rhombohedral CaGa15Sb15Te [R3m] by r2SCAN+rVV10 -> net moment 0.00 μB per atom
Cs16Ag8Bi7IrBr48 [I4/m] by HSEsol -> energy of formation -1.22 eV per atom
triclinic Si18S35 [P1] by hybrid DFT (HSE06) -> theoretical band gap 3.15 eV
Y15Ga3TeS11 [P1], (01-1) surface by DFT (r2SCAN) -> surface energy 0.82 J/m²
orthorhombic thallium(I) oxalate (Tl2C2O4) [Pbam] by r2SCAN+rVV10 -> density 6.76 g/cm³, energy above competing phases 54 meV/atom, cohesive energy 5.08 eV/atom
trigonal ThOs2P2 [P3_221] by hybrid DFT (HSE06) -> theoretical band gap 0.65 eV
monoclinic Ga5IrSi3O15 [P2_1/m] by hybrid DFT (HSE06) -> volume 11.5 Å³ per atom
tetragonal Mg30ZnFeO32 [P4/mmm] by r2SCAN+U (remark: the magnetic order is undecided) -> largest atomic moment 3.46 μB, magnetisation 0.08 T, lead of parallel spins over the best other order 0.0 meV per magnetic atom
rhombohedral RuRh2 [R-3m] by DFT (r2SCAN) -> volume 13.7 Å³ per atom
tetragonal calcium tetrafluoroborate (Ca(BF4)2) [P4/nnc] by a hybrid's calculation of manganese's light (HSE06 ΔSCF on r2SCAN+U's structure, scaled to measurement) -> energy of Mn²⁺'s emission 2.7 eV
hexagonal CsNa2SrPd6B2 [P6/mmm] by DFT (r2SCAN) -> shear modulus 26 GPa, Young's modulus 69 GPa
tetragonal Cs2Ba4Sc20Hf2Ge6N17 [I4/mmm] by DFT (PBEsol) -> net moment 0.00 μB per atom